Computed values

According to DFT-HSE06, the (100) surface of ScHfIr2 in I4/mmm (8.8 Å film) has a calculated band gap of 0.00 eV. According to vdW-DF2, the monoclinic Zr2Pt2Ga(010) surface in C2/c (thickness t = 5.6 Å) has a calculated band gap of 0.00 eV. At the DFT-PBEsol level, the tetragonal MgIrZn(110) surface in I4mm (thickness t = 4.4 Å) shows a calculated band gap of 0.00 eV. At the DFT-HSE06 level, hexagonal Pd3Ag in P63/mmc shows a calculated band gap of 0.00 eV. At the MS0 level, the orthorhombic ruthenium diboride(110) surface (thickness t = 4.9 Å) shows a calculated band gap of 0.00 eV. When bulk RuB2 (orthorhombic layered, puckered boron honeycomb, Pmmn) is measured, the band gap is 0 eV (metallic, no gap). According to HSEsol, the (11-20) surface of Hg2ZnSTe2 in P3m1 (8.7 Å film) has a calculated band gap of 1.64 eV. According to sX-LDA, the orthorhombic Rb2PdCl3I(110) surface in Amm2 (thickness t = 10.3 Å) has a calculated band gap of 2.15 eV. According to HSEsol, the monoclinic Ag2In3(100) surface in C2/m (thickness t = 9.0 Å) has a calculated band gap of 0.00 eV. At the DFT-PBEsol level, monoclinic KYSiS4 in P21 shows a calculated band gap of 2.68 eV. According to DFT-HSE06, the monoclinic Mg2CdO3(010) surface in Cc (thickness t = 5.0 Å) has a calculated band gap of 3.24 eV. According to DFT-HSE06, the (100) surface of Rh5Cu in C2/m (11.9 Å film) has a calculated band gap of 0.00 eV. At the DFT-HSE06 level, the orthorhombic Cu2ZnAl2(100) surface in Pmmn (thickness t = 8.1 Å) shows a calculated band gap of 0.00 eV. At the DFT (LDA) level, monoclinic Cd2Zn8Se3S5Te2 in C2 shows a calculated band gap of 0.42 eV. At the DFT-r2SCAN level, tetragonal YVSe4 in I41/a shows a calculated band gap of 0.37 eV. According to PBEsol+U, the (100) surface of NbVO5 in P4/nmm (13.5 Å film) has a calculated band gap of 2.05 eV. At the DFT-PBEsol level, the rhombohedral Rh2AgSn4(10-11) surface in R-3m (thickness t = 10.9 Å) shows a calculated band gap of 0.00 eV. At the HISS level, a (100) slab of orthorhombic calcium metaplumbate (CaPbO3) in Pnma (thickness t = 8.9 Å) shows a calculated band gap of 2.24 eV. At the HSEsol level, tetragonal B5N4P in I-4 shows a calculated band gap of 4.18 eV. At the evGW0@r2SCAN level, monoclinic Cd2ZnTe3 in Cc shows a calculated band gap of 1.82 eV. According to DFT-HSE06, tetragonal YGeS in P4/nmm has a calculated band gap of 0.00 eV. According to DD-RSH-CAM, Ga2Te4Se in C2/m has a calculated band gap of 0.88 eV. According to mBEEF, rhombohedral Mg2Cd3S4Te in R3m has a calculated band gap of 1.11 eV. According to r2SCAN+D3(BJ), triclinic GaSe2 in P-1 has a calculated band gap of 0.75 eV. At the HSE12 level, the (10-11) surface of hexagonal ZrO in P-62m (5.2 Å film) shows a calculated band gap of 0.00 eV.